Calculated properties

Ga2 Hf1 Mg1 N4 in P2/m / PET-MAD-S 1.6 (machine-learned potential) / volume 10.2 Å^3/atom
ZrNb2ReS8 in P3m1 / r2SCAN+D3(BJ) / volume 19.7 Å^3/atom
As2 Bi4 Se3 in P-3m1, +1.5% axial strain in the [1-100] direction / rev-vdW-DF2 / volume 28.3 Å^3/atom
Bi2 O1 S2 in P4/nmm, under 8 GPa / r2SCAN+D3(BJ) / volume 19.7 Å^3/atom
At1 I3 Si1 in Pmn2_1 / rev-vdW-DF2 / volume 43.1 Å^3/atom
Co4 Mn1 Pd1 in Cm / MACE-MPA-0 (machine-learned potential) / volume 12.1 Å^3/atom
C4H4N8O2 in P2_1/c, under 1.5 GPa / rVV10 / volume 9.3 Å^3/atom; vs measured: C4H4N8O2 (P21/c) at ambient pressure: volume = 10.03 Å³/atom (153 K, diffraction)
Ge7 Pb3 Sn6 in Pm / SevenNet-l3i5 (machine-learned potential) / volume 31.6 Å^3/atom
Ge2 Hg1 O5 in P-1 / MACE-MPA-0 (machine-learned potential) (remark: doubtful) / volume 12.4 Å^3/atom
Ir8 Ni3 in C2/m, -0.75% axial strain in the [001] direction / PET-OMat-S (machine-learned potential) / volume 13.6 Å^3/atom
Ag2Zn2AlGaSe6 in P1 / r2SCAN+D3(BJ) / volume 23.7 Å^3/atom
In5GaP5As in P3m1 / vdW-DF2 / volume 28.1 Å^3/atom
Co2 F2 O3 Rb2 in Cm / PBE+U / volume 19.0 Å^3/atom
Hg2 Se4 Te1 Zn3 in Imm2 / r2SCAN / volume 26.5 Å^3/atom
wurtzite magnesium telluride in P6_3mc / r2SCAN / volume 33.7 Å^3/atom; vs measured: volume = 33.00 Å³/atom (diffraction)
B6 Cr1 Nb1 Ta4 in P2/m / r2SCAN+rVV10 / volume 11.5 Å^3/atom
Hg3 Mn1 S2 Te2 in R-3m / r2SCAN / volume 23.8 Å^3/atom
Mg2Sc2O5 in P63/mmc, -4.5% uniaxial strain along [1-100] / rigid-ion Morse (force field) / volume 12.4 Å^3/atom
In2 Pt5 Sc1 in I4/mmm, (001)-plane biaxial strain: -0.75% / PBEsol / volume 16.3 Å^3/atom
KCu4S3 in P4/mmm, +1% biaxial strain in the (001) plane / PBEsol / volume 16.8 Å^3/atom
Na3 O4 Rh1 in I4/mmm / MACE-MPA-0 (machine-learned potential) / volume 13.8 Å^3/atom
Al1 Bi1 Mg2 O6 in R3, (0001)-plane biaxial strain: +0.8% / r2SCAN / volume 10.7 Å^3/atom
NpCl3 in P63/m / r2SCAN / volume 25.6 Å^3/atom; vs measured: volume = 25.36 Å³/atom (diffraction)
C4H9N5 in C2/c, (001)-plane biaxial strain: -1% / r2SCAN+D3(BJ) / volume 8.4 Å^3/atom; vs measured: unstrained C4H9N5 (C2/c): volume = 8.69 Å³/atom (150 K, diffraction)
Fr2 H6 Ti1 in P-3m1 / HSE06 / volume 20.4 Å^3/atom
Fe4Ni3 in I4/mmm, -3.6% uniaxial strain along [001] / r2SCAN / volume 11.2 Å^3/atom
Ca2IrZnC in P4/mmm / r2SCAN / volume 20.0 Å^3/atom
InAlTe2 in I4/mcm / vdW-DF-C09 / volume 29.5 Å^3/atom
Nb1 Ni1 Ru2 in P4/mmm / SevenNet-0 (machine-learned potential) / volume 14.1 Å^3/atom
La2Ir5PtCd in Cm, at 10 GPa / r2SCAN / volume 18.4 Å^3/atom
CdHgSSe in P3m1 / r2SCAN / volume 27.5 Å^3/atom
Mo1 Rh8 Ta1 in Cmmm, (001)-plane biaxial strain: +2% / HSE06 / volume 14.4 Å^3/atom